Y2IrAgC (space group P4/mmm); WC; density of states within about 0.2 eV of the Fermi level 0.324 states/eV per atom
K3Co2BiO6 (space group C2/m); PBEsol+DMFT (remark: not the ground state); largest lasting moment of a d shell in the paramagnet 2.890 μB; largest instantaneous moment of a d shell 2.913 μB
SrRhGa (space group P4/nmm), -0.75% equibiaxial strain in (001); MACE-MPA-0 (machine-learned potential); volume 24.5 Å³ per atom
MoP (space group P-6m2); DFT (PBEsol); resistivity from phonons at 300 K (in the basal plane) 11.42 μΩ cm; resistivity from phonons at 300 K (along c) 8.330 μΩ cm; electron-phonon coupling constant λ 0.268; electrons' mean free path at 300 K 11.23 nm; lowest optical phonon at the zone centre (negative if imaginary) 411.2 cm⁻¹
ordered In0.25Ga0.75P0.5Sb0.5 (space group P-4m2), -3% biaxial strain parallel to (001), zero out-of-plane strain; DFT (LDA); energy relative to the unstrained cell 23.00 meV/atom; mean in-plane stress, positive in tension -5.256 GPa
CaAuInGa (space group C2/m), at a pressure of 3 GPa; HSE12; volume 20.9 Å³ per atom
NbHf2SiC4 (space group P3m1); DFT (r2SCAN) (remark: without LO-TO splitting); top optical phonon 713 cm⁻¹
ordered Sn0.5Ge2.5N4 (space group F-43m), +1.6% equibiaxial strain in (001); HISS; calculated smallest direct gap 3.713 eV
Li2CdSnTe3Se (space group Cm); DFT (PBEsol); energy of formation -0.57 eV per atom
PbZn3Se2Te2 (space group Cm); hybrid DFT (HSE06); energy of formation -0.57 eV per atom
scheelite-type BaWO4 (space group I41/a), at 1.5 GPa; WC; volume 16.2 Å³ per atom
SrCd3O4 (space group Pm-3m), with the lattice vectors of Cd3HgO4; r2SCAN+SOC; calculated band gap 0.35 eV
ordered AgGaS0.5Se1.5 (space group R3m), with the lattice vectors of In2Ga2SSe3; r2SCAN+D3(BJ); mean distance to the nearest neighbour 2.507 Å; mean distance from the Ag site to its 4 nearest neighbours 2.581 Å
Ta2MoAsP2 (space group Amm2); hybrid DFT (HSE06); calculated band gap 0.00 eV
YVO4 (space group I41/amd); DFT (PBEsol) (remark: without LO-TO splitting); top optical phonon 900 cm⁻¹ [measured: highest zone-centre phonon = 891 cm⁻¹ (powder, FT-Raman)]
Hf2GaC (space group R3m); PET-OMAD-S (machine-learned potential); volume 16.0 Å³ per atom
FeSi2 (space group P42/mnm); hybrid DFT (HSE06); calculated smallest direct gap 1.885 eV [measured: FeSi2 (β, Cmce): smallest direct gap = 0.87 eV (298 K, optical measurements)]
CuHg2GaS4 (space group I-4); DFT (LDA); lowest optical phonon at the zone centre (negative if imaginary) 37.26 cm⁻¹
SnSi3Ge2N8 (space group Pm); PET-OMAD-S+D3(BJ) (machine-learned potential); energy of formation -0.66 eV per atom
AlSi5Mo2Ru4 (space group I4/mmm); PET-OMAD-S (machine-learned potential); lowest optical phonon at the zone centre (negative if imaginary) 95.66 cm⁻¹
Rh2ZnGe (space group Fm-3m); DFT (r2SCAN); volume 13.5 Å³ per atom
Si6GeCSn4 (space group C2), +1.2% equibiaxial strain in (001); DFT (r2SCAN); lowest optical phonon at the zone centre (negative if imaginary) 72.35 cm⁻¹
LiInSSe (space group I212121); DFT (r2SCAN); energy of formation -1.10 eV per atom
Nb2PtS4Se2 (space group P3m1); mBEEF; density of states within about 0.2 eV of the Fermi level 0.481 states/eV per atom
YBiO2I2 (space group P4mm), +2% equibiaxial strain in (001); evGW@r2SCAN; calculated band gap 3.36 eV
ScAuGe (space group F-43m); hybrid DFT (HSE06); calculated smallest direct gap 1.266 eV
Cs2BeO2 (space group I4/mmm); SCAN+rVV10; volume 23.7 Å³ per atom
MnSi (space group Pm-3m); PET-OMAD-S (machine-learned potential); longitudinal speed of sound in a polycrystal 7.504 km/s; transverse speed of sound in a polycrystal 3.914 km/s; elastic Debye temperature 593.5 K [measured: MnSi (B20, P213): Debye temperature = 660 K (from elastic constants)]
Ca2In3Sn (space group Cm); DFT (r2SCAN); mean distance from the Ca site to its 16 nearest neighbours 3.678 Å
Y2O3 (space group Pbcn), at a pressure of 10 GPa; DFT (r2SCAN); lowest optical phonon at the zone centre (negative if imaginary) 94.43 cm⁻¹; mean electronic relative permittivity 4.024; long-wavelength refractive index (mean over directions) 2.006 [measured: Y2O3 (Ia-3) at ambient pressure: electronic permittivity = 3.64; Y2O3 (cubic, Ia-3) at ambient pressure: refractive index = 1.859 (ceramic, at 4000 nm)]
ordered Mg0.25Zn0.75S0.25Te0.75 (space group R3m); PET-MAD-S 1.6 (machine-learned potential); elastic constant C44 18.20 GPa; Poisson's ratio (Hill average) 0.307; longitudinal speed of sound in a polycrystal 3.976 km/s; transverse speed of sound in a polycrystal 2.098 km/s; elastic Debye temperature 232.3 K
ZnTiO3 (space group Cmc21); hybrid DFT (HSE06); calculated smallest direct gap 4.131 eV [measured: ZnTiO3 (R-3): band gap = 3.1 eV]